Computed values

Calculations on K3Cl2Br in P-3m1 ((0001)-plane biaxial strain: +2%, cell clamped out of plane) with LDA (VWN) yield a theoretical smallest direct gap of 4.150 eV.
With PBE+U, we obtain for V5Ca4BaO15 in P1 an energy of formation of -2.87 eV per atom.
With DFT-PBE, we obtain for Zr2CN in P4/mmm (biaxially strained by +3% in the (100) plane) a lowest optical phonon at the zone centre (negative if imaginary) of 190.4 cm⁻¹.
Calculations on Ba2SrF6 in P-3m1 with SevenNet-l3i5 (machine-learned potential) yield a bulk modulus of 60 GPa.
Calculations on Mg2AsH in P4/mmm with PET-OMAD-S (machine-learned potential) yield a lowest optical phonon at the zone centre (negative if imaginary) of 98.07 cm⁻¹.
Calculations on BaAs2 in P6/mmm with DFT-PBEsol yield a volume of 27.6 Å³ per atom. Experiment gives BaAs2 (Pc) a volume of 28.99 Å³/atom (diffraction).
With DFT-PBE, we obtain for Nd2CuO4-type PdLa2O4 (at p = 6 GPa) (remark: doubtful) a density of states within about 0.2 eV of the Fermi level of 0.333 states/eV per atom.
Calculations on V4SSe7 in P3m1 with PBE+D3(BJ) yield a volume of 18.5 Å³ per atom.
Calculations on Cd4S3Te in R-3m with r2SCAN+rVV10 (remark: doubtful: it includes the strain energy of another functional's geometry) yield an energy of formation of -0.64 eV per atom.
Calculations on Nb3Ta4C7 in R3m (biaxially strained by +2% in the (0001) plane) with r2SCAN+rVV10 yield a density of states within about 0.4 eV of the Fermi level of 0.327 states/eV per atom, an energy relative to the unstrained cell of 17.12 meV/atom and a mean in-plane stress, positive in tension of 11.97 GPa.
With DFT-PBE, we obtain for Ti5CN4 in Immm a lattice constant a of 3.015 Å, a lattice constant b of 4.261 Å, a lattice constant c of 15.10 Å, a density of 5.261 g/cm³, a mean distance to the nearest neighbour of 2.125 Å and a shortest distance from N to its first shell of neighbours of 2.124 Å.
Calculations on β-Si3N4 with DFT-r2SCAN yield an energy of formation of -1.28 eV per atom. Measurements on it find a formation enthalpy of -828 kJ/mol, or -1.226 eV/atom (powder, 298.15 K, fluorine combustion calorimetry).